{"compound": "NbICl3", "space_group": "Imm2", "method": "hybrid DFT (HSE06)", "theoretical least direct gap [eV]": 0.78}
{"compound": "ZrO2", "space_group": "Pca21", "method": "hybrid DFT (HSE06)", "theoretical least direct gap [eV]": 5.63, "experimental value": "ZrO2 (monoclinic, P21/c): smallest direct gap = 5.3 eV (electron energy loss spectroscopy)"}